First-principles data

| crystal | space group | system | theory | remark | result | expt. |
|---|---|---|---|---|---|---|
| bismuth oxyselenide | No. 139 | v_Se× center, 25 atoms per supercell, pure elements as reference | PBE | - | defect formation energy 2.47 eV | - |
| Sn2PtSSe5 | No. 156 | I_S center, 1/4 substitution | optB88-vdW | - | ΔE_sub 0.32 eV | - |
| β-silicon nitride(0001) | - | 4.4 Å thin film | PBE | - | surface energy γ 2.78 J m⁻² | Si3N4 (phase not stated): mean surface energy = 1.8 J/m² (clean powder surface) |
| TiP-type zirconium monoarsenide | No. 194 | v_As× center (site 2 of 2), periodic cell with 32 atoms | r²SCAN | - | near-Fermi-level density of states (DOS, window half-width ≈ 0.4 eV) 0.404 states/eV per atom | - |
| silver oxide | No. 134 | O_i× center, biaxially strained by +1.5% in the (001) plane, cell of 24 atoms | optB88-vdW | - | theoretical occupied-unoccupied gap 0.000 eV | - |
| TiSn2Si3O12 | No. 3 | - | PBEsol | - | V/N 15.1 Å^3/atom | - |
| tungstenite (tungsten disulfide) | No. 194 | sheet, 2L | rev-vdW-DF2 | - | valence band maximum below the vacuum level 5.55 eV | WS2 (R3m): ionisation energy = 5.74 eV (film, 1 layer) |
| Li2AgAl | No. 216 | - | PBEsol | - | a 6.226 Å | a = 6.35 Å |
| zinc-blende AlP | F-43m | Zn substituting for Al, 1 in 16 | PBE | doubtful | ΔE_sub 1.58 eV | - |
| rhombohedral Bi | R-3m | (10-11) surface, 18.9 Å film | BLYP | doubtful: it includes the strain energy of another functional's geometry | surface energy γ 0.06 J m⁻² | Bi (phase not stated): mean surface energy = 0.55 J/m² (523 K, approximate value) |
| ordered In0.5Ga0.5As0.5Sb0.5(11-20) | No. 156 | 8.6 Å thin film | PBE+D3 | - | electron affinity 3.84 eV | - |
| TiSnS4 | No. 164 | v_S× center (next to 3 Ti), periodic cell with 24 atoms | optB86b-vdW | doubtful: the moment doesn't fit the electron count, so bands are partly filled on this k-mesh | net μ_spin per cell 1.879 Bohr magnetons; maximum local spin moment 0.473 Bohr magnetons | - |
| Ga2TeS | - | sheet | PET-OMat-S (machine-learned potential) | - | frequency of the highest optical mode at Γ in the computed cell 291.8 cm-1 | - |
| rutile titanium dioxide(100) | - | 11.5 Å thin film | optB86b-vdW | - | valence band maximum below the vacuum level 7.81 eV | TiO2 (P42/mnm): ionisation energy = 8 eV ((110) face) |
| CuSnO2 | No. 99 | sheet, 4L | PBE+D3 | doubtful | WF 4.99 eV | - |
| ordered Si1.5Sn0.5C(11-20) | No. 156 | 5.3 Å thin film | rev-vdW-DF2 | - | near-Fermi-level density of states (DOS, window half-width ≈ 0.2 eV) 0.394 states/eV per atom | - |
| ordered Si1.5Ge0.5C(100) | No. 119 | 8.2 Å thin film | r²SCAN | doubtful: it includes the strain energy of another functional's geometry | surface energy γ 1.35 J m⁻² | - |
| zinc-blende InP | F-43m | - | PBE | - | incompressibility 60 GPa | bulk modulus = 71 GPa (cubic) |
| ordered Cd0.5Zn0.5S(11-20) | No. 156 | 3.9 Å thin film | PBEsol | - | average nearest-neighbour interatomic distance 2.321 Å; film thickness measured between the outermost atomic centers 2.584 Å; min. internuclear distance 2.240 Å | - |
| CoNiIn2 | No. 123 | - | revPBE | - | near-Fermi-level density of states (DOS, window half-width ≈ 0.4 eV) 0.581 states/eV per atom; spin polarisation of the electronic states near the Fermi level -13.87 %; maximum local spin moment 0.747 Bohr magnetons | - |
| ordered Ge0.25Si0.75O2 | No. 12 | N_O center (site 2 of 3), 6.25% N substitution | HSE06@PBE | doubtful | theoretical widest gap in the density of states around EF 2.927 eV | - |
| ordered Sn0.5Ge0.5Bi2Te4 | No. 8 | sheet, 2L | PBE+D3(BJ) | - | average nearest-neighbour interatomic distance 3.022 Å; vertical height h between the lowest and highest atoms 25.20 Å; average layer spacing d_avg 13.90 Å | - |
| rocksalt yttrium monosulfide | - | - | SevenNet-0 (machine-learned potential) | - | V/N 21.3 Å^3/atom | volume = 20.65 Å³/atom (diffraction) |
| Ti8C5 | R-3m | - | PBEsol | - | near-Fermi-level density of states (DOS, window half-width ≈ 0.4 eV) 0.492 states/eV per atom | - |
| Si2GeC | P-4m2 | - | PBEsol | - | V/N 14.9 Å^3/atom | - |
| IrPdGe2(010) | No. 26 | 6.2 Å thin film | PBEsol | - | surface energy γ 1.72 J m⁻² | - |
| HfTiN(010) | No. 65 | 11.2 Å thin film | PBE | - | near-Fermi-level density of states (DOS, window half-width ≈ 0.2 eV) 0.845 states/eV per atom | - |
| MnFe2Ni3(110) | No. 47 | 6.1 Å thin film | PBEsol | - | near-Fermi-level density of states (DOS, window half-width ≈ 0.2 eV) 0.996 states/eV per atom; spin polarisation of the electronic states near the Fermi level -34.64 %; maximum local spin moment 3.527 Bohr magnetons | - |
| alpha-diniobium carbide(100) | No. 62 | 5.4 Å thin film | optB88-vdW | - | near-Fermi-level density of states (DOS, window half-width ≈ 0.2 eV) 1.026 states/eV per atom | - |
| CoPd(001) | No. 12 | 17.5 Å thin film | PBEsol | - | near-Fermi-level density of states (DOS, window half-width ≈ 0.2 eV) 1.195 states/eV per atom; spin polarisation of the electronic states near the Fermi level -77.50 %; maximum local spin moment 2.040 Bohr magnetons | - |
| Ga3AsSb2 | No. 156 | Sb_As× center, periodic cell with 24 atoms | PBE | - | average outward relaxation of the first-neighbor shell around the defect 0.117 Å; maximum change in position of a host atom 0.154 Å | - |
| ordered W0.5Mo0.5Ge0.5Si1.5 | No. 38 | - | SevenNet-l3i5 (machine-learned potential) | - | lowest q = 0 optical phonon frequency ν_opt (minus sign if imaginary) 74.10 cm-1 | - |